Ti4FePd3 (space group P4/mmm), (110) surface, 4.0 Å film | PBEsol | density of states within about 0.2 eV of the Fermi level: 1.062 states/eV per atom | spin polarisation near the Fermi level: 9.98 % | largest spin moment on one atom: 0.768 μB
monoclinic ZnMoO₄ | RS-DDH | calculated widest gap near the Fermi level: 3.859 eV | calculated gap between filled and empty levels: 3.859 eV; vs experimental value: band gap = 3.17 eV (powder, diffuse reflectance)
inverse Heusler Mn₂CoSb(110), 4.2 Å thin film | HSE06 | density of states within about 0.2 eV of the Fermi level: 0.260 states/eV per atom | spin polarisation near the Fermi level: -12.99 % | largest spin moment on one atom: 4.120 μB
orthorhombic VNiGe(110) (space group No. 62), 4.6 Å thin film | r2SCAN | density of states within about 0.2 eV of the Fermi level: 0.699 states/eV per atom